| Crystal | Symmetry | Case | measured | Functional | Calculated band gap Eg [eV] |
|---|---|---|---|---|---|
| zinc-blende ZnS | F-43m | - | band gap 3.67 eV (cubic, 298 K) | MS2 | 2.58 |
| h-BN-type MgO(10-10) | - | 18.1 Å thick film | bulk MgO (cubic, Fm-3m): band gap 7.5 eV | HSE06@PBE | 4.70 |
| ilmenite-type MgGeO3 | R-3 | - | MgGeO3 (Pbca): optical gap 5.68 eV (polycrystal, 295 K, diffuse reflectance) | PBE0@PBE | 6.51 |
| KCaCO3F | P-6m2 | (11-20) surface, 7.7 Å film | - | HSE06@PBE | 5.49 |
| Pb5SSe2Te2 | R3m | - | - | HSE03 | 0.65 |
| ordered CaAs2.5P0.5 | Cm | - | - | TPSS | 0.00 |
| platinum cobalt oxide (PtCoO2) | R-3m | - | band gap 0 eV (delafossite 3R, metallic, no gap) | LDA+U | 0.00 |
| CuAl5 intermetallic | - | slab model of the (001) surface, ~13 Å slab cut parallel to {111} of the cubic parent structure, with Ga occupying the outermost Al sites | - | RPBE | 0.00 |
| beta-MoSi2 | P6222 | (0001) surface, 8.8 Å film | - | DFT (PBEsol) | 0.00 |
| AlN | F-43m | - | band gap 5.34 eV (zinc blende, indirect) | HSE06@PBE | 4.61 |
| 3R-MoS2 | R3m | two-dimensional crystal, N = 4 layers | - | LDA (VWN) | 0.80 |
| scandium indium nitride (Sc2InN3) | C2/m | - | - | WC | 1.42 |